Simulation summary

Crystal, Space group, Case, Theory, Remark, Result, experimental value
beta-strontium cyanamide, -, -, DD-RSH-CAM, -, calculated VBM–CBM gap 5.82 eV, -
MoW2Ru3Ni6, C2/m, -, HSE06, -, calculated VBM–CBM gap 0.00 eV, -
HfPdGeSi, Pmn21, on the lattice of TiPdGeSi, r²SCAN, -, lowest optical phonon frequency at Γ (imaginary shown as negative) 88.23 1/cm, -
ZnCdS2, "P3m1, #156", -, PBEsol, -, average volume per atom 21.9 Å^3/atom, -
InYS2, "R-3m, #166", -, PBEsol, -, average volume per atom 24.5 Å^3/atom, -
AgNaH3, "I4/mmm, #139", -, PET-OMat-S (machine-learned potential), -, E_f 0.03 eV/atom, -
Si2Ge3C, "Imm2, #44", -, r²SCAN, -, lowest optical phonon frequency at Γ (imaginary shown as negative) 106.2 1/cm, -
MgCdGe2Bi3As, P1, -, PBEsol, -, calculated VBM–CBM gap 0.00 eV, -
AgBaSeF, "P4/nmm, #129", +1% uniaxial strain along [100], M06-SX, -, calculated smallest valence-to-conduction band gap at the same k-point 2.370 eV, -
HP3-silicon disulfide, -, -, LDA (VWN), -, calculated VBM–CBM gap 2.99 eV, -
CdBeSSe, "R3m, #160", -, PET-MAD-S 1.6 (machine-learned potential), -, E_f -0.76 eV/atom, -
Ge3Si, P3m1, -, SCAN, doubtful: it includes the strain energy of another functional's geometry, E_f 0.03 eV/atom, -
CuNbTaHf, "F-43m, #216", -, HSE06, -, average volume per atom 17.4 Å^3/atom, -
thallium arsenic selenide (Tl3AsSe3), "R3m, #160", at 1 GPa, PBEsol, -, average volume per atom 26.8 Å^3/atom, Tl3AsSe3 (R3m) at ambient pressure: volume = 28.50 Å³/atom (diffraction)
SnC7Si4, "P1, #1", -, GFN1-xTB (tight binding), -, average volume per atom 13.0 Å^3/atom, -
GaPS2Se2, C2, -, WC, -, conduction-band effective mass 0.62 mₑ, -